First-principles data

As measured, GaP0.5As0.5 (alloy, F-43m) has a band gap of 2.0 eV (300 K). We ran GW (G0W0 from LDA) on ordered GaP0.5As0.5 (P3m1, No. 156) and found that its theoretical E_g is 1.07 eV.